DFT results

Crystal	Symmetry	Method	Result	expt.
wurtz-stannite Cu2CdSiSe4	-	Boltzmann equation in the hybrid HSE06	share of the lattice thermal conductivity that is tunnelling between modes at 300 K by the Boltzmann equation in HSE06 4.25 %; ratio of the best direction's lattice thermal conductivity to the worst's at 300 K by the Boltzmann equation in HSE06 1.43; lattice thermal conductivity in its worst direction at 300 K by the Boltzmann equation in HSE06 2.30 W/(m K); mean width of the phonons, as a share of their frequency, at 300 K by the Boltzmann equation in HSE06 3.66 %; mean lattice thermal conductivity in HSE06 at 300 K 2.91 W/(m K)	-
CuAu-I ordered InGaAs2	-	Boltzmann equation in the hybrid HSE06	share of the lattice thermal conductivity that is tunnelling between modes at 300 K by the Boltzmann equation in HSE06 0.00 %; ratio of the best direction's lattice thermal conductivity to the worst's at 300 K by the Boltzmann equation in HSE06 1.17; lattice thermal conductivity in its worst direction at 300 K by the Boltzmann equation in HSE06 19.96 W/(m K); mean width of the phonons, as a share of their frequency, at 300 K by the Boltzmann equation in HSE06 0.80 %; mean lattice thermal conductivity in HSE06 at 300 K 22.2 W/(m K)	In0.5Ga0.5As (alloy, F-43m): thermal conductivity = 0.05 W/(cm K), or 5 W/(m K) (polycrystal, lattice part, minimum of the alloy series)
spinel Na2MoO4	-	Boltzmann equation in the hybrid HSE06	share of the lattice thermal conductivity that is tunnelling between modes at 300 K by the Boltzmann equation in HSE06 16.18 %; ratio of the best direction's lattice thermal conductivity to the worst's at 300 K by the Boltzmann equation in HSE06 1.00; lattice thermal conductivity in HSE06 at 300 K in the worst direction 1.99 W/(m K); mean width of the phonons, as a share of their frequency, at 300 K by the Boltzmann equation in HSE06 3.82 %; mean lattice thermal conductivity at 300 K by the Boltzmann equation in HSE06 1.99 W/(m K)	-
ZnTiN2	Pna21	Boltzmann equation in the hybrid HSE06	share of the lattice thermal conductivity that is tunnelling between modes at 300 K by the Boltzmann equation in HSE06 0.92 %; ratio of the lattice thermal conductivity in HSE06 at 300 K in the best direction to that in the worst 1.03; lattice thermal conductivity in HSE06 at 300 K in the worst direction 24.63 W/(m K); mean width of the phonons, as a share of their frequency, in HSE06 at 300 K 1.2 %; mean lattice thermal conductivity at 300 K by the Boltzmann equation in HSE06 24.95 W/(m K)	-
AlN	-	Boltzmann equation in the hybrid HSE06	share of the lattice thermal conductivity that is tunnelling between modes at 300 K by the Boltzmann equation in HSE06 0.03 %; ratio of the best direction's lattice thermal conductivity to the worst's at 300 K by the Boltzmann equation in HSE06 1.10; lattice thermal conductivity in its worst direction at 300 K by the Boltzmann equation in HSE06 312.02 W/(m K); mean width of the phonons, as a share of their frequency, at 300 K by the Boltzmann equation in HSE06 0.19 %; mean lattice thermal conductivity in HSE06 at 300 K 332.93 W/(m K)	thermal conductivity = 285 W/(m K) (295 K)
Mg2InTaO6	R3, rhombohedral	Boltzmann equation in the hybrid HSE06	share of the lattice thermal conductivity that is tunnelling between modes at 300 K by the Boltzmann equation in HSE06 4.10 %; ratio of the best direction's lattice thermal conductivity to the worst's at 300 K by the Boltzmann equation in HSE06 1.07; lattice thermal conductivity in its worst direction at 300 K by the Boltzmann equation in HSE06 7.81 W/(m K); mean width of the phonons, as a share of their frequency, at 300 K by the Boltzmann equation in HSE06 1.76 %; mean lattice thermal conductivity in HSE06 at 300 K 7.99 W/(m K)	-
CaO3	Aea2, orthorhombic	Boltzmann equation in the hybrid HSE06	share of the lattice thermal conductivity that is tunnelling between modes at 300 K by the Boltzmann equation in HSE06 12.71 %; ratio of the best direction's lattice thermal conductivity to the worst's at 300 K by the Boltzmann equation in HSE06 1.07; lattice thermal conductivity in its worst direction at 300 K by the Boltzmann equation in HSE06 3.07 W/(m K); mean width of the phonons, as a share of their frequency, in HSE06 at 300 K 6.4 %; mean lattice thermal conductivity in HSE06 at 300 K 3.14 W/(m K)	-
CrP2O7	P21	Boltzmann equation in the hybrid HSE06	share of the lattice thermal conductivity that is tunnelling between modes at 300 K by the Boltzmann equation in HSE06 7.02 %; mean width of the phonons, as a share of their frequency, at 300 K by the Boltzmann equation in HSE06 1.49 %	-
thortveitite-type Sc2Si2O7	-	Boltzmann equation in the hybrid HSE06	share of the lattice thermal conductivity that is tunnelling between modes at 300 K by the Boltzmann equation in HSE06 3.97 %; ratio of the best direction's lattice thermal conductivity to the worst's at 300 K by the Boltzmann equation in HSE06 1.18; lattice thermal conductivity in its worst direction at 300 K by the Boltzmann equation in HSE06 9.71 W/(m K); mean width of the phonons, as a share of their frequency, at 300 K by the Boltzmann equation in HSE06 1.74 %; mean lattice thermal conductivity at 300 K by the Boltzmann equation in HSE06 10.51 W/(m K); mean lattice thermal conductivity in HSE06 at 300 K in grains of 20 nm 4.35 W/(m K)	thermal conductivity = 9.3 W/(m K) (polycrystal, 295 K, steady-state thermoreflectance)
CaLaAl3O7	P21, monoclinic	Boltzmann equation in the hybrid HSE06	share of the lattice thermal conductivity that is tunnelling between modes at 300 K by the Boltzmann equation in HSE06 39.03 %; ratio of the best direction's lattice thermal conductivity to the worst's at 300 K by the Boltzmann equation in HSE06 1.27; lattice thermal conductivity in its worst direction at 300 K by the Boltzmann equation in HSE06 1.56 W/(m K); mean width of the phonons, as a share of their frequency, at 300 K by the Boltzmann equation in HSE06 4.88 %; mean lattice thermal conductivity in HSE06 at 300 K 1.82 W/(m K)	-
Hg3BeS4	I-42m, tetragonal	Boltzmann equation in the hybrid HSE06	share of the lattice thermal conductivity that is tunnelling between modes at 300 K by the Boltzmann equation in HSE06 14.65 %; ratio of the best direction's lattice thermal conductivity to the worst's at 300 K by the Boltzmann equation in HSE06 1.16; lattice thermal conductivity in its worst direction at 300 K by the Boltzmann equation in HSE06 1.08 W/(m K); mean width of the phonons, as a share of their frequency, at 300 K by the Boltzmann equation in HSE06 5.30 %; mean lattice thermal conductivity in HSE06 at 300 K 1.2 W/(m K)	-
Ca3WO6	P21/c, monoclinic	Boltzmann equation in the hybrid HSE06	share of the lattice thermal conductivity that is tunnelling between modes at 300 K by the Boltzmann equation in HSE06 28.12 %; ratio of the best direction's lattice thermal conductivity to the worst's at 300 K by the Boltzmann equation in HSE06 1.11; lattice thermal conductivity in its worst direction at 300 K by the Boltzmann equation in HSE06 2.20 W/(m K); mean width of the phonons, as a share of their frequency, at 300 K by the Boltzmann equation in HSE06 4.82 %; mean lattice thermal conductivity in HSE06 at 300 K 2.34 W/(m K)	-